Computed values

DFT-HSE06 run on rhombohedral cadmium metasilicate [R-3, #148] finished: calculated lowest direct band-gap energy E_dir = 4.310 eV; vs expt.: CdSiO3 (P21/c): band gap = 5.1 eV (powder, 10 K, synchrotron UV-VUV luminescence excitation edge)
DFT-PBEsol run on trigonal MnCo3Ga2 [P-3m1, #164], +1.2% axial strain in the [1-100] direction finished: calculated band-gap energy = 0.0 eV
TPSS run on hexagonal HfNbCS [P-6m2, #187] finished: density of states N(E) averaged over approximately E_F ± 0.4 eV = 0.338 states/eV per atom
DFT-PBEsol run on Fe4PtPd2Ni3 [P4mm] finished: formation energy = 0.0 eV per atom
DFT (LDA) run on tetragonal CrPt2Cd [P4/mmm, #123], lattice parameters set to CrPt2Ag values finished: density of states N(E) averaged over approximately E_F ± 0.4 eV = 0.758 states/eV per atom, largest on-site spin moment = 1.899 Bohr magnetons
r²SCAN+D4 run on tetradymite-type Sb2SeTe2 [R-3m] (remark: doubtful: it includes the strain energy of another functional's geometry) finished: formation energy = -0.2 eV per atom
DFT-PBEsol run on monoclinic Mg3MoO6 [C2/m, #12] (remark: doubtful) finished: direction-averaged hole mass m_h (harmonic mean) = 2.831 m₀
r²SCAN+D3(BJ) run on XeF2 [I4/mmm] finished: lattice parameter c = 7.058 Å, ρ_calc = 4.488 g/cc, mean NN distance = 2.012 Å, shortest distance between xenon and a neighbouring atom = 2.012 Å; vs expt.: a = 4.315, c = 6.995 Å (body-centered tetragonal), density = 4.32 g/cm³ (body-centred tetragonal, 298 K)